Simulation summary

PET-OMat-S (machine-learned potential) predicts that hcp Mg (biaxial ε∥ = +2%, (0001) plane) has a volume per atom of 23 Å³/atom. Experimentally, unstrained Mg (P63/mmc) has a volume of 23.79 Å³/atom (diffraction). M05 gives ZnSe [R3m] a calculated Eg (direct) of 3.342 eV. When ZnSe (F-43m) is measured, the band gap is 2.7 eV (bulk). DFT-HSE06 gives NaAgBaFeV2O8 [P3m1] (remark: doubtful: a missing or small moment may come from starting with too little spin, or none) a minimum first-shell coordination distance d_min of Fe of 1.987 Å and a longest Fe bond length in the first coordination shell of 1.992 Å. DFT-r2SCAN gives BiIn2AuSe2 [I-4m2] a ρ_calc of 7.067 g/cc, a mean distance to the closest neighbouring atom of 2.687 Å, an a-axis lattice constant of 4.501 Å and an average nearest-neighbor distance at the 4-coordinate Au site of 2.623 Å. DFT (LDA) predicts that BiSF [P3m1] has an effective mass of electrons of 0.49 mₑ. r2SCAN+D3(BJ) gives Sn2WS4Se2 [P-6m2] a calculated Eg of 0.0 eV. DFT-HSE06 predicts that HfZnLaAs3 [P21/m] (+2.4% strain along the [001] axis, no transverse cell relaxation) has a calculated Eg of 0.0 eV. DFT-r2SCAN predicts that wolframite-type WNiO4 (biaxial ε∥ = +1%, (010) plane) has a longest O bond length in the first coordination shell of 2.117 Å and a lattice strain perpendicular to the (010) planes of -0.906 %. rVV10 gives C5H5Cl3Ti [P21/m] (under 2 GPa pressure) a calculated Eg (direct) of 2.350 eV. MS1 gives Co3Re [P63/mmc] (remark: doubtful) a formation energy per atom of 0.0 eV atom⁻¹. DFT-r2SCAN predicts that MgSr3Ba4Ge4 [Pm] (+2.25% biaxial strain in (001), no Poisson relaxation) (remark: doubtful: two programs disagree under PBEsol) has an E(ε) − E(0) of 6.528 meV/atom. SevenNet-l3i5 (machine-learned potential) gives Au4RhSc5 [P4/mmm] a second-order elastic constant C44 of 32.92 GPa, a VRH Poisson's ratio of 0.399, a polycrystalline longitudinal elastic wave velocity vl of 3.889 km s⁻¹, an aggregate shear-wave velocity VS of 1.598 km s⁻¹ and a Debye temperature from elastic wave velocities of 200.6 K. LAK predicts that Ta3Ti3Si4 [Amm2] (remark: doubtful: it includes the strain energy of another functional's geometry) has a formation energy per atom of -0.7 eV atom⁻¹. DFT-PBEsol predicts that Ir3Ca2As4 [P4mm] (constrained to the Ca2Co3As4 lattice) has a DOS within ~0.2 eV of EF of 0.399 states/eV per atom. DFT-PBEsol gives Cu4Ni3Rh [I4/mmm] (under 15 GPa pressure) an a-axis lattice constant of 3.466 Å, a c-axis lattice parameter of 14.10 Å, a ρ_calc of 10.45 g/cc and a mean distance to the closest neighbouring atom of 2.433 Å. DFT-PBEsol gives Fe2UP2 [P4/nmm] a DOS within ~0.2 eV of EF of 0.981 states/eV per atom, an electron spin polarization in an energy window around EF of 39.59 % and a largest local spin magnetic moment μ_spin of 0.328 μ_B.